First-principles data

| Compound | Space group | Functional | ΔE_f [eV atom⁻¹] | observed |
|---|---|---|---|---|
| Tl3TaS4 | I-43m | PBEsol | -0.63 | - |
| CaZn2 | Imma | optB86b-vdW | -0.33 | formation enthalpy = -0.325 eV/atom (298 K) |
| calcium subnitride (Ca2N) | R-3m | PBEsol | -0.84 | - |
| AlB2-type niobium diboride | P6/mmm | PBE+D3 | -0.80 | formation enthalpy = -180 kJ/mol (give or take 0.016, one of five measurements, from −0.60 to −0.85 eV, at 298 K) |